B1 Mg1 N2 Na1 (I$\bar{4}$m2, #119), uniaxial strain ε = -0.75% along [001] by HSE06 => computed E$_{gap}$ 3.0 eV
B2 Ca1 Te4 (Cccm, #66) by LDA => computed E$_{gap}$ 0.0 eV
CaPbHf2O6 (Imm2), +2% biaxial strain in the (100) plane by B1WC => computed E$_{gap}$ 4.4 eV
S2 Se4 Sn1 Zr2 (P3m1, #156), uniaxial strain ε = +2.4% along [11$\bar{2}$0] by HISS => computed E$_{gap}$ 1.2 eV
emplectite (CuBiS$_2$), under an applied pressure of 1.5 GPa by HSE06 => computed E$_{gap}$ 1.3 eV [observed: CuBiS2 (Pnma) at ambient pressure: band gap 1.65 eV (approximate value)]
rock-salt cupric oxide by PBEsol+DMFT => computed E$_{gap}$ 3.5 eV
2H graphite (carbon), +1.2% shear, axes [11$\bar{2}$0] and [0001] by r²SCAN+rVV10 => computed E$_{gap}$ 0.0 eV [observed: unstrained C (graphite, P63/mmc): band gap 0.0 eV (0 K)]
Ag1 Al2 Y1 Zn1 (I4mm, #107), using the YCuZnAl$_2$ cell parameters by HSE12s => computed E$_{gap}$ 0.0 eV
double perovskite Ba$_2$LuSbO$_6$ by HSE06 => computed E$_{gap}$ 5.4 eV
Al1 O1 Ti2 (P6$_3$/mmc, #194) by HSE06 => computed E$_{gap}$ 0.0 eV
Al1 O6 Pb2 Ta1 (Fm$\bar{3}$m, #225) by WC => computed E$_{gap}$ 2.6 eV
BaPdGe3 (I4mm) by HSE06 => computed E$_{gap}$ 0.0 eV
GaAl3AsSb3 (P3m1) by HSE06 => computed E$_{gap}$ 0.2 eV
As4 Ga4 In1 P1 (R3m, #160), +1.5% biaxial strain parallel to (0001), zero out-of-plane strain by PBEsol => computed E$_{gap}$ 0.0 eV
C16 Zr2Ni (I4/mcm) by HISS+SOC => computed E$_{gap}$ 0.0 eV [observed: band gap 0 eV (a metal, no gap)]
α-tellurium dioxide by HISS+SOC => computed E$_{gap}$ 4.7 eV [observed: optical gap 3.5 eV]
CuSiO3 (Pmma), +1% biaxial strain in the (001) plane by r²SCAN+D3(BJ) (remark: not the ground state) => computed E$_{gap}$ 1.4 eV [observed: unstrained CuSiO3 (dehydrated dioptase, R-3): band gap 3.52 eV (powder, 300 K, UV-VIS reflectance)]
Bi1 Ti1 Zn1 (I4/mmm, #139), +3.6% shear, axes [110] and [001] by r2SCAN => computed E$_{gap}$ 0.0 eV
NaCuS (P-6m2) by HSE06 => computed E$_{gap}$ 1.3 eV
Pt2Si (Immm), on the lattice of Cu2Si by PBEsol => computed E$_{gap}$ 0.0 eV
MnGaGe (P4/nmm), -3.6% biaxial strain in the (100) plane by HSE06 => computed E$_{gap}$ 0.0 eV
Cu1 Ga3 Mg3 Pd2 (P$\bar{6}$2m, #189) by HSE06 => computed E$_{gap}$ 0.0 eV
Bi1 Ge1 In1 (Cm, #8) by HSE06 => computed E$_{gap}$ 0.0 eV
C1 Sc2 Se1 (P6$_3$/mmc, #194), using the Y$_2$CSe cell parameters by r2SCAN => computed E$_{gap}$ 0.1 eV
Cd2Hg2ZnTe5 (Imm2) by LAK => computed E$_{gap}$ 0.5 eV
S2 Te1 Zn3 (I$\bar{4}$m2, #119), uniaxial strain ε = -1.5% along [001] by HSE06 => computed E$_{gap}$ 2.3 eV
CN2OS2 (P212121), at 4 GPa by GW (G0W0@PBEsol) => computed E$_{gap}$ 3.8 eV
Br6 Ca1 In2 Pb1 (R3, #146), uniaxial strain ε = +1.5% along [0001] by HLE17 => computed E$_{gap}$ 3.8 eV
Br3 Cl3 Cs2 Li4 (I222, #23) by HISS+SOC => computed E$_{gap}$ 6.7 eV
Zn2Si2PAs3 (C2), +3% biaxial strain in the (001) plane by GW (G0W0@r²SCAN) => computed E$_{gap}$ 1.6 eV
Heusler Ru$_2$MnGa by r2SCAN (remark: not the ground state) => computed E$_{gap}$ 0.0 eV
Al4 As1 P1 Sb2 (R3m, #160) by HISS => computed E$_{gap}$ 1.4 eV